[AM05] Au6Sn5 in C2/c, +1.5% biaxial strain in the (001) plane, other dimensions held: density of states N(E) averaged over approximately EF ± 0.4 eV = 0.391 states/eV per atom
[PBEsol+D3(BJ)] wurtzite CdS in P63mc, hexagonal, [1-100] axis strained uniaxially by +1%: directional harmonic mean hole mass ⟨1/mh*⟩⁻¹ = 0.302 m_0 [measured: unstrained CdS (wurtzite, P63mc): hole mass = 0.8 m_e]
[MACE-MPA-0 (machine-learned potential)] monoclinic Pb6SSeTe4 in Cm, monoclinic: ΔEf = -0.46 eV atom⁻¹
[SevenNet-l3i5 (machine-learned potential)] tetragonal PbTaNO2 in P4/mmm, tetragonal: mean atomic volume = 13.6 Å³/atom
[GFN1-xTB (tight binding)] rhombohedral In5N4P in R3m, rhombohedral: mean atomic volume = 19.1 Å³/atom
[PBEsol] tetragonal K2I3BrF2 in I4mm, tetragonal (remark: doubtful): total (electronic + ionic) dielectric constant = 14.4
[PBEsol] monoclinic RuWMoO8 in Cm, monoclinic, ε_biax = -0.75% in the (100) plane: calculated bandgap = 0.00 eV
[PBEsol] tetragonal Co2CuIn2 in I4/mmm, tetragonal, [100] axis strained uniaxially by -2.4%: density of states N(E) averaged over approximately EF ± 0.2 eV = 0.834 states/eV per atom, spin polarization near EF = -61.08 %, largest single-site spin moment (m_max) = 1.482 Bohr magnetons, strain energy = 1.095 meV atom⁻¹, σ (uniaxial, tension positive) = -1.118 GPa
[PBEsol] parawollastonite-type CdSiO3, under uniaxial strain of +2% in the [010] direction, other dimensions fixed: mean nearest-neighbour distance = 1.750 Å, minimum first-shell distance around O = 1.607 Å, longest O–X distance (X = first-shell neighbor) = 1.678 Å
[HSE06+D3] monoclinic C4H4O2 in P21, monoclinic (remark: doubtful: two programs disagree under rVV10): mean atomic volume = 10.2 Å³/atom [measured: volume = 10.63 Å³/atom (190 K, diffraction)]
[BEEF-vdW] trigonal Ti2SnS3Se3 in P3m1, trigonal, [1-100] axis strained uniaxially by -1%: density of states N(E) averaged over approximately EF ± 0.2 eV = 0.195 states/eV per atom, strain energy = 0.863 meV atom⁻¹, σ (uniaxial, tension positive) = -0.999 GPa
[OFR2] monoclinic C4H8N2O4 in C2/m, monoclinic, +3.6% shear, axes [100] and [010]: calculated bandgap = 2.91 eV
[HSE06] Ta2Pb in I4/mmm: second-order elastic constant C13 = 106.8 GPa, second-order elastic constant C33 = 267.0 GPa, second-order elastic constant C44 = 94.18 GPa, isotropic Poisson ratio (VRH) = 0.279, polycrystalline longitudinal elastic wave velocity vl = 4.170 km/s, speed of sound (shear waves, polycrystal) = 2.308 km/s
[r2SCAN] rhombohedral Cd6ZnS2Se5 in R3m, rhombohedral: lattice parameter a = 4.235 Å, c-axis lattice parameter = 72.99 Å, calculated density = 5.268 g/cm³, mean nearest-neighbour distance = 2.566 Å, minimum first-shell distance around Se = 2.451 Å, longest Se–X distance (X = first-shell neighbor) = 2.655 Å
[PET-OMAD-S (machine-learned potential)] low-temperature monoclinic BaBiO3 in P21/c, monoclinic: mean atomic volume = 16.4 Å³/atom [measured: volume = 16.36 Å³/atom (diffraction)]
[PBEsol] orthorhombic SrZnSn2 in Cmcm, orthorhombic, lattice parameters set to SrAuSn2 values: density of states N(E) averaged over approximately EF ± 0.2 eV = 0.358 states/eV per atom
[HSE06] tetragonal PbTe in I4/mmm, tetragonal: calculated bandgap = 0.42 eV [measured: PbTe (rock salt, Fm-3m): band gap = 0.31 eV (300 K)]
[PET-OMat-S (machine-learned potential)] monoclinic Co2Pt2NiAl in C2/m, monoclinic (remark: without LO-TO splitting): highest phonon wavenumber at q = 0 (without LO–TO splitting) = 338 cm^-1
[HSE06] triclinic Zn2Ge2PAs3 in P1, triclinic, atomic ordering with P1 symmetry (remark: doubtful: it includes the strain energy of another functional's geometry): ΔE relative to the C2 configuration = 47.02 meV atom⁻¹
[vdW-DF3-opt1] trigonal Hf6Al2O in P-3m1, trigonal: mean atomic volume = 18.1 Å³/atom
[PBEsol+SOC] tetragonal Co4Au5 in I4/mmm, tetragonal, ferromagnetic order: magnetic moment = 0.81 μB/atom
[LC-ωPBE] monoclinic BiAs7S12 in Pm, monoclinic: calculated minimum direct band gap = 5.743 eV
[r2SCAN] rhombohedral YGaCO in R-3m, rhombohedral, lattice parameters set to YAlCO values: G_VRH = 105.4 GPa, isotropic Young's modulus in the Voigt–Reuss–Hill (VRH) scheme = 263.2 GPa, second-order elastic constant C11 = 335.6 GPa, second-order elastic constant C12 = 87.79 GPa, second-order elastic constant C13 = 112.3 GPa
[r2SCAN] hexagonal Sc3CoAl3Ge2 in P-62m, hexagonal: ΔEf = -0.78 eV atom⁻¹